{"formula": "strontium nickel carbide SrNiC", "sg": "P4_2/mmc", "xc": "HSE", "average volume per atom [Å³/atom]": 17.8}
{"formula": "LiNbO3-type magnesium titanate", "sg": "R3c", "case": "[0001] axis strained uniaxially by -1.5%", "expt.": "unstrained MgTiO3 (R-3): volume = 10.26 Å³/atom (diffraction)", "xc": "r²SCAN", "average volume per atom [Å³/atom]": 10.1}
{"formula": "rhombohedral LaFeO3", "sg": "R-3c", "expt.": "LaFeO3 (Pnma): volume = 12.11 Å³/atom (diffraction)", "xc": "PET-OMat-S (machine-learned potential)", "average volume per atom [Å³/atom]": 12.5}
{"formula": "HfTiBS", "sg": "P6_3mc", "xc": "mBEEF", "average volume per atom [Å³/atom]": 14.4}
{"formula": "Cd3Zn2Se2Te3", "sg": "Imm2", "case": "+1% biaxial strain in the (010) plane", "xc": "HSE12+SOC", "average volume per atom [Å³/atom]": 30.3}
{"formula": "RbBaSbCl6", "sg": "P312", "xc": "AM05", "average volume per atom [Å³/atom]": 38.7}
{"formula": "SrN6", "sg": "Fddd", "xc": "GGA-PBEsol", "average volume per atom [Å³/atom]": 14.7}
{"formula": "alpha-Ga2O3", "sg": "R-3c", "case": "+3% biaxial strain in the (10-10) plane", "expt.": "unstrained Ga2O3 (C2/m): volume = 10.44 Å³/atom (273 K, diffraction)", "xc": "optB88-vdW", "average volume per atom [Å³/atom]": 10.6}